formula & symmetry & system & experimental value & theory & remark & result \\
\hline
tetragonal perovskite SrZrO₃ & - & - & SrZrO3 (Pnma): volume 13.79 Å³/atom (diffraction) & rigid-ion Morse (force field) & - & mean atomic volume 14.1 Å³ per atom \\
L12 Pt₃Ni & Pm3̄m & - & - & PBE & not the ground state & N(E) within ~0.2 eV of EF 1.669 states/eV per atom; spin polarization ratio near the Fermi energy -41.91 %; largest single-site spin moment (m_max) 0.639 μ_B \\
Sr2ZrTiO6 & P4/mmm & - & - & PBEsol & doubtful & hole effective mass (harmonic mean over directions) 1.373 m0 \\
Al2TaNbO8 & Pnc2 & - & - & r2SCAN & - & hole effective mass (harmonic mean over directions) 1.494 m0 \\
Ge₃C & R3m & - & - & r2SCAN & - & mean atomic volume 17.2 Å³ per atom \\
GaInSe3 & - & sheet & - & PBEsol & - & work function φ 5.88 eV \\
VNbO₄ & Cmmm & uniaxial strain ε = -4.5% along [100] & - & HSE06 & - & largest single-site spin moment (m_max) 1.479 μ_B \\
Pr2TiAlO6 & R-3 & - & - & r2SCAN & - & total magnetic moment per atom 0.50 μB per atom \\
PbSnSSe & Pmm2 & - & - & PBE & - & formation energy from the elements -0.48 eV per atom \\
ordered Ta₀.₅Nb₀.₅N & Imm2 & - & - & SevenNet-l3i5 (machine-learned potential) & - & formation energy from the elements -0.98 eV per atom \\
W₇Co & C2/m & - & - & SevenNet-0 (machine-learned potential) & not the ground state & Voigt–Reuss–Hill shear modulus 33.60 GPa; polycrystalline Young's modulus (Hill) 97.18 GPa; Poisson's ratio from the Hill-averaged bulk and shear moduli 0.446; longitudinal wave velocity of the polycrystalline aggregate 4.405 km s⁻¹; transverse elastic wave velocity in the polycrystal 1.372 km s⁻¹; Debye characteristic temperature from elastic data 186.0 K \\
ZnAl₂Se₄ & C2 & - & ZnAl2Se4 (I-4): volume 23.58 Å³/atom (diffraction) & PET-OMAD-S (machine-learned potential) & - & mean atomic volume 23.5 Å³ per atom \\